First-principles data

1. CTGS (Ca3Ga3TaSi2O14): revPBE+D3 shear modulus (isotropic average) 38.5 GPa, isotropic Young's modulus 103 GPa, isotropic Poisson ratio ν 0.334, second-order elastic constant C11 147 GPa, second-order elastic constant C12 71.1 GPa, second-order elastic constant C13 73.8 GPa [experiment: C11 = 159.8 GPa (4.2 K, ultrasonic pulse-echo), C12 = 83.15 GPa (4.2 K, ultrasonic pulse-echo), C13 = 70.6 GPa (4.2 K, ultrasonic pulse-echo)]
2. Na2ZnSn2S6 (Fdd2): HSE06+D3 calculated VBM–CBM gap 2.94 eV [experiment: band gap = 2.71 eV (orthorhombic)]
3. Co2MnSn (Fm-3m): HSEsol (remark: in its own antiferromagnetic order) net magnetization 0.00 μ_B/atom [experiment: saturation moment per atom = 1.27 μB (saturation magnetisation)]
4. BaHo2ZnO5 (Pnma): B3LYP (remark: of the electrons alone, at long wavelengths) refractive index n 1.99, birefringence magnitude 0.0167
5. hexagonal LaBr3 (P6_3/m): GGA-PBE unit cell dimension a 8.130 angstrom, cell parameter along the c axis 4.507 angstrom [experiment: a = 7.97, c = 4.51 Å (Y(OH)3 type)]
6. B2 RuAl (Pm-3m): vdW-DF-cx net magnetization 0.00 μ_B/atom
7. marcasite-type RuAs2: GGA-PBE heat of formation -0.38 eV atom⁻¹
8. Ag (Fm-3m): r2SCAN+rVV10 shear modulus (isotropic average) 32.5 GPa, isotropic Young's modulus 88.9 GPa, isotropic Poisson ratio ν 0.369, second-order elastic constant C11 136 GPa, second-order elastic constant C12 102 GPa, second-order elastic constant C13 102 GPa [experiment: shear modulus = 28 GPa (fcc), Young's modulus = 80 GPa (fcc), Poisson's ratio = 0.37 (fcc, 298 K), C11 = 120 GPa (fcc, single crystal, 298 K), C12 = 93.4 GPa (fcc, 298 K)]
9. ZnWO4 (P2/c), on the r2SCAN structure: G₀W₀@r2SCAN calculated smallest direct gap 4.67 eV
10. hübnerite (MnWO4), on the r2SCAN+U structure: LC-ωPBE calculated VBM–CBM gap 8.61 eV
11. Pb4FeSb6S14 (P21/c): r²SCAN unit cell dimension a 4.095 angstrom, lattice constant b 19.409 angstrom, cell parameter along the c axis 15.750 angstrom, lattice angle β 92.14 degrees
12. AlB2-type TbB2: r²SCAN atomic volume 12.3 Å^3/atom [experiment: volume = 12.20 Å³/atom (diffraction)]